Simulation summary

formula & symmetry & case & functional & remark & result & experiment \\
\hline
Hf$_{2}$PtCu & - & film with its surfaces parallel to the (110) planes, roughly 9 angstroms thick & PBE & - & lattice constant a 4.680 Å; unit cell dimension b 6.494 Å; average nearest-neighbor distance 2.736 Å; thickness between the outermost atoms 7.086 Å & - \\
ordered Ge$_{1.5}$Si$_{1.5}$N$_{4}$ & Imm2 & - & PBEsol & - & formation energy per atom -0.6 eV/atom & - \\
NbVS$_{2}$Se$_{2}$ & - & ultrathin sheet & PBE & - & lattice constant a 3.378 Å; average nearest-neighbor distance 2.448 Å; thickness between the outermost atoms 3.162 Å; average nearest-neighbor distance around V (CN = 6) 2.464 Å; average nearest-neighbor distance around Nb (CN = 6) 2.529 Å & - \\
Li2Pd4ZnSn & R-3m & In substituting for Zn, 1 in 4 & r²SCAN & - & lattice constant a 4.373 Å; lattice parameter c 21.45 Å; average bond length at the dopant site (8 nearest neighbors) 2.725 Å; ΔV$_{atom}$/V$_{atom}$ 1.839 % & - \\
ScZrCo2In & Cmmm & - & LDA & - & formation energy per atom -0.4 eV/atom & - \\
KZnP & P63/mmc & In substituting for Zn, under -1% of biaxial strain in the (0001) plane, 1 in 8 & PBE & - & lattice constant a 4.053 Å; lattice parameter c 10.48 Å; average bond length at the dopant site (3 nearest neighbors) 2.471 Å; ΔV$_{atom}$/V$_{atom}$ 1.695 % & - \\
PbSnSTe & R3m & neutral tellurium vacancy defect ($\mathrm{Vac_{Te}}$), 28-site supercell, all Δμ = 0 relative to the elemental phases & LDA & - & formation energy 2.0 eV & - \\
TiMoN$_{2}$ & P-6m2 & - & PBEsol & - & lattice constant a 2.867 Å; lattice parameter c 5.340 Å; mass density 7.509 g cm⁻³; average nearest-neighbor distance 2.124 Å; shortest interatomic distance d$_{min}$ 2.123 Å & - \\
Ag3In4Sb & Pm & Pb substituting for Ag (next to 1 Ag and 6 In), 16.7% Pb & PBEsol & - & density of electronic states g(E) within roughly 0.4 eV on either side of the Fermi level 0.388 states/eV per atom & - \\
CuAu-type In$_{0.5}$Ga$_{0.5}$As & - & silicon dopant on a gallium site ($\mathrm{Si_{Ga}}$), 1 in every 8 substituted & vdW-DF & doubtful: it includes the strain energy of another functional's geometry & energy of substitution 1.3 eV & - \\
B2 IrAl & - & - & PBE & doubtful: it includes the strain energy of another functional's geometry & formation energy per atom -0.9 eV/atom & formation enthalpy -0.9613 eV/atom (powder, direct synthesis calorimetry) \\
ordered Sb$_{2}$Se$_{1.5}$S$_{1.5}$ & P2/m & ultrathin sheet, 2-layer & r²SCAN+rVV10 & - & electron affinity χ 4.9 eV & - \\